Computed values

Ca4 In1 Zn1 (P4/mmm) / MS0 / theoretical band gap: 0.00 eV
C1 Mo1 N1 Ta1 (P-3m1) / PET-MAD-S 1.6 (machine-learned potential) (remark: without LO-TO splitting) / highest-frequency Γ mode without LO–TO splitting: 592 cm^-1
theta-TaN, (10-10) in-plane biaxial strain of +1.5%, no out-of-plane cell relaxation / GGA-PBEsol / near-Fermi-level density of states (DOS, window half-width ≈ 0.2 eV): 0.033 states/eV per atom / energy difference ΔE with respect to the unstrained lattice: 13.16 meV atom⁻¹ / average in-plane normal stress (+ tensile, − compressive): 12.83 GPa
MgCdSe2 (P1) / r²SCAN / relative permittivity ε_r (electronic contribution, averaged over directions): 5.498 / static refractive index n(0) averaged over directions: 2.345
Ge1 Hf1 O8 Sn2 (Cmmm) / r2SCAN+rVV10 / average electron effective mass: 0.29 m₀
Au1 I2 K1 (C2/m) / r²SCAN / min. optical phonon freq. at Γ (imag. as negative): 44.89 cm^-1 / relative permittivity ε_r (electronic contribution, averaged over directions): 3.402 / static refractive index n(0) averaged over directions: 1.845
Co4 Ga6 Ni1 Pt1 (I4/mmm) / GGA-PBEsol / cell volume per atom: 12.1 Å³ per atom
Rh2 W1 (Cmcm) / PBEsol+DMFT / long-time d-shell moment in the paramagnet (maximum over sites): 0.050 μB / max. instantaneous d moment: 1.272 μB / ratio of the quasiparticle effective mass to the band mass: 1.091
2H-SnS2 (P-3m1) / DD-r2SCANH / theoretical band gap: 2.53 eV; vs experimental value: band gap = 2.2 eV (298 K, direct)
Al4 As3 P1 (I-42m) / GGA-PBEsol (remark: without LO-TO splitting) / highest-frequency Γ mode without LO–TO splitting: 403 cm^-1
rutile SnO2 / AM05 / cell volume per atom: 12.2 Å³ per atom; vs experimental value: volume = 11.91 Å³/atom (diffraction)
Cs1 K1 S1 Sb2 Se3 (P1), biaxial ε_∥ = -2.25%, (001) plane / r²SCAN / min. optical phonon freq. at Γ (imag. as negative): 28.74 cm^-1 / relative permittivity ε_r (electronic contribution, averaged over directions): 5.294 / static refractive index n(0) averaged over directions: 2.301
C1 N4 Nb4 W1 (P-6m2) / HSE12s+SOC / theoretical band gap: 0.00 eV
Ba1 Pb1 Se2 (P63/mmc) / HSE12+SOC / theoretical band gap: 1.81 eV
IrCu7 (Fm-3m) / HSE (remark: doubtful: it includes the strain energy of another functional's geometry) / enthalpy of formation: 0.04 eV atom⁻¹
As1 Ga1 In1 N1 (R3m), biaxial ε_∥ = -1%, (0001) plane / DFT-LDA / energy difference ΔE with respect to the unstrained lattice: 2.001 meV atom⁻¹ / average in-plane normal stress (+ tensile, − compressive): -1.678 GPa